First-principles data

LiReO4 in I4_1cd, #110 by r2SCAN -> rigidity modulus 17 GPa, Young's modulus 43 GPa
Ba3YIn2O4 in P-42m, #111 by r2SCAN -> rigidity modulus 29 GPa, Young's modulus 72 GPa
HfTi4N5 in P63/mmc by r2SCAN -> rigidity modulus 192 GPa, Young's modulus 472 GPa [experimental value: Ti0.8Hf0.2N (alloy, Fm-3m): Young's modulus = 447 GPa (film, Berkovich nanoindentation)]
Ba4Ti11O26 in P1, #1 by r2SCAN -> rigidity modulus 62 GPa, Young's modulus 161 GPa
Pr2SeS2 in Pnma by r2SCAN+rVV10 -> rigidity modulus 42 GPa, Young's modulus 106 GPa
Y3Ge2 in R-3, #148 by PBEsol -> rigidity modulus 39 GPa, Young's modulus 98 GPa
LiTi2Ta6Nb10C15S6 in P31m by r2SCAN -> rigidity modulus 86 GPa, Young's modulus 210 GPa
LiMoO2 in R-3m, #166 by r2SCAN+U -> rigidity modulus 37 GPa, Young's modulus 98 GPa